Computed values

NiAu₃In in I4mm, (100)-plane biaxial strain: +2%
functional: r²SCAN
cell volume per atom: 17.0 A^3/atom

KAlSeTe in P222₁
functional: PET-OMat-S (machine-learned potential)
cell volume per atom: 33.8 A^3/atom

Ti₇Pb₄ in R3̄m
functional: MACE-MPA-0 (machine-learned potential)
cell volume per atom: 19.9 A^3/atom

Ir₃NiGa₂ in P3̄m1
functional: PET-OMat-S (machine-learned potential)
cell volume per atom: 13.7 A^3/atom

A15 Mo₃Ge, 6 GPa
functional: MACE-MPA-0 (machine-learned potential)
cell volume per atom: 15.0 A^3/atom

Ca3Zn2As4 in C2/m
functional: GGA-PBEsol
cell volume per atom: 21.5 A^3/atom

Co₄Au₅In in P4/mmm
functional: GGA-PBEsol
cell volume per atom: 14.9 A^3/atom

Sr₃Cd₂SnGe in Imm2
functional: GGA-PBEsol
remark: doubtful: it relaxed to a cell whose proportions differ from the given one's by over 8%
cell volume per atom: 30.6 A^3/atom

ScBi₃Al₂O₉ in C2/m
functional: GGA-PBEsol
cell volume per atom: 11.6 A^3/atom

Hf₄S in Pm3̄m
functional: GGA-PBEsol
cell volume per atom: 21.2 A^3/atom

BaPd2AsSb in I4/mmm
functional: PET-OMAD-S (machine-learned potential)
cell volume per atom: 22.3 A^3/atom

VIr3 in Pm-3m, at 2 GPa
functional: HSE
cell volume per atom: 13.5 A^3/atom
measured: VIr3 (Pm-3m) at ambient pressure: volume 13.83 Å³/atom (diffraction)